{"compound": "LiTiPtGa", "space_group": "P4/nmm", "method": "PET-OMAD-S (machine-learned potential)", "atomic volume [Å3/atom]": 14.7}
{"compound": "Na2AgCl3", "space_group": "I4/mmm", "method": "PET-MAD-S 1.6 (machine-learned potential)", "atomic volume [Å3/atom]": 21.9}
{"compound": "CsCl-type CsAu", "method": "AM05", "atomic volume [Å3/atom]": 37.8, "measured": "volume 38.71 Å³/atom (diffraction)"}
{"compound": "SrPd2As4", "space_group": "I4/mmm", "method": "HSE06", "atomic volume [Å3/atom]": 23.0}
{"compound": "Sr3Lu4O9", "space_group": "R3", "method": "HSE06", "atomic volume [Å3/atom]": 15.5}
{"compound": "InSnBr3", "space_group": "R-3", "method": "PBEsol", "atomic volume [Å3/atom]": 36.8}
{"compound": "NiAgCu4Al2", "space_group": "R3m", "method": "PBEsol", "atomic volume [Å3/atom]": 12.5}
{"compound": "GaSb", "space_group": "P42/mnm", "method": "SevenNet-0 (machine-learned potential)", "atomic volume [Å3/atom]": 31.7}
{"compound": "La2Pt3PdSn2", "space_group": "P3m1", "method": "r2SCAN", "atomic volume [Å3/atom]": 22.2}
{"compound": "MgScPt", "space_group": "Pnma", "method": "PBEsol", "atomic volume [Å3/atom]": 18.6}
{"compound": "SnHg3S4", "space_group": "P-43m", "method": "N12", "atomic volume [Å3/atom]": 27.5}
{"compound": "Sc3Mn2IrSn3", "space_group": "Amm2", "method": "N12", "atomic volume [Å3/atom]": 18.6}
{"compound": "Pd4Au4Ag", "space_group": "I4/mmm", "method": "r2SCAN", "atomic volume [Å3/atom]": 16.3}
{"compound": "Pd8SnSb2", "space_group": "C2/m", "method": "PET-MAD-S 1.6 (machine-learned potential)", "atomic volume [Å3/atom]": 16.8}
{"compound": "NbBSe", "space_group": "R-3m", "method": "rev-vdW-DF2", "atomic volume [Å3/atom]": 15.0}
{"compound": "ullmannite-type IrSbSe", "space_group": "P213", "method": "HSE06", "atomic volume [Å3/atom]": 19.8}
{"compound": "AlBiO4", "space_group": "Cmmm", "method": "PBEsol", "atomic volume [Å3/atom]": 11.3}
{"compound": "Hf2ZrIn4", "space_group": "P4/mbm", "method": "PBEsol", "atomic volume [Å3/atom]": 22.7}
{"compound": "BaSrZrS2Te2", "space_group": "Cmcm", "method": "r2SCAN", "atomic volume [Å3/atom]": 31.0}
{"compound": "δ-WN", "method": "PBEsol", "atomic volume [Å3/atom]": 10.1, "measured": "volume 10.23 Å³/atom (diffraction)"}
{"compound": "Pt5Au4", "space_group": "I4/mmm", "method": "PBEsol", "atomic volume [Å3/atom]": 15.9}
{"compound": "LaZn2GaAl", "space_group": "Imm2", "method": "PBEsol", "atomic volume [Å3/atom]": 19.1}
{"compound": "TiPdIn", "space_group": "P-62m", "method": "MACE-MPA-0 (machine-learned potential)", "atomic volume [Å3/atom]": 17.7}
{"compound": "BaPdP", "space_group": "I4_1md", "method": "PET-MAD-S 1.6 (machine-learned potential)", "atomic volume [Å3/atom]": 24.1}